TaBiSn2O6 (space group P4/mmm, No. 123) | PBEsol | mean atomic volume 14.8 A^3/atom
AlGa6P2As5 (space group R3m, No. 160), uniaxial [0001] strain of -1% | PBEsol | mean atomic volume 21.8 A^3/atom
gamma-CuBr (space group F-43m, No. 216), uniaxial [110] strain of -0.8% | BLYP | mean atomic volume 26.0 A^3/atom; vs measured: unstrained CuBr (F-43m): volume 23.09 Å³/atom (diffraction)
MoAs2 (space group C2/m, No. 12), initial structure: C2 | PBEsol | mean atomic volume 16.6 A^3/atom; vs measured: MoAs2 (C2): volume 16.77 Å³/atom (diffraction)
MnCo3PbGe3 (space group R3) | MACE-MPA-0 (machine-learned potential) | mean atomic volume 14.5 A^3/atom
NiCo3RuSi10 (space group Imm2, No. 44) | r²SCAN | mean atomic volume 13.0 A^3/atom
Cd3SeTe2 (space group P-3m1, No. 164), 1.5 GPa | PET-MAD-S 1.6 (machine-learned potential) | mean atomic volume 25.7 A^3/atom
Re2N3F3 (space group C2, No. 5), uniaxial [001] strain of -0.75% | PBEsol | mean atomic volume 12.6 A^3/atom
AlGa3Eu (space group I4mm, No. 107), uniaxial [001] strain of +1.6% | PBE | mean atomic volume 21.0 A^3/atom
NiCo11Mo2Ta2 (space group Amm2, No. 38), -2.25% equibiaxial strain in (001) | MACE-MPA-0 (machine-learned potential) | mean atomic volume 11.6 A^3/atom
Pt2InSb (space group Pmn21) | PBEsol | mean atomic volume 19.2 A^3/atom
double perovskite GaAgCs2Br6 (space group Fm-3m, No. 225) | PBE | mean atomic volume 33.1 A^3/atom
Ta2O5 (space group Pbam) | LDA | mean atomic volume 16.7 A^3/atom; vs measured: Ta2O5 (Pmmm): volume 12.73 Å³/atom (diffraction)
SnMn3 (space group P6_3/mmc, No. 194) | PBE | mean atomic volume 13.9 A^3/atom; vs measured: volume 15.77 Å³/atom (diffraction)
GaB3N3P (space group Pmm2, No. 25) | GFN1-xTB (tight binding) | mean atomic volume 12.0 A^3/atom
ZnO (space group F-43m, No. 216), -1.5% equibiaxial strain in (111) | LDA | mean atomic volume 11.3 A^3/atom; vs measured: unstrained ZnO (P63mc): volume 11.90 Å³/atom (298 K, diffraction)
zinc-blende Si0.5Ge0.5 | PBE | mean atomic volume 21.9 A^3/atom
MnPdCoFe (space group Pmmm, No. 47) | SevenNet-0 (machine-learned potential) (remark: doubtful: it relaxed to a cell whose proportions differ from the given one's by over 8%) | mean atomic volume 12.2 A^3/atom
In3AlP2Sb2 (space group R3m) | PBEsol | mean atomic volume 28.5 A^3/atom
NiPdSi2 (space group Pmc2_1, No. 26) | PBE | mean atomic volume 13.6 A^3/atom
TiSi2O6 (space group C2, No. 5), +1.5% equibiaxial strain in (001) | rigid-ion Morse (force field) | mean atomic volume 14.8 A^3/atom
GaInNAs (space group P3m1, No. 156), +1% equibiaxial strain in (11-20) | r²SCAN | mean atomic volume 19.2 A^3/atom
δ-MoN (space group P6_3mc, No. 186), +1% equibiaxial strain in (0001) | LDA | mean atomic volume 9.8 A^3/atom; vs measured: unstrained MoN (P63mc): volume 10.01 Å³/atom (diffraction)
Si (space group I-43m), at 0.5 GPa | spline MEAM (force field) | mean atomic volume 21.9 A^3/atom; vs measured: Si (Fd-3m) at ambient pressure: volume 20.02 Å³/atom (diffraction)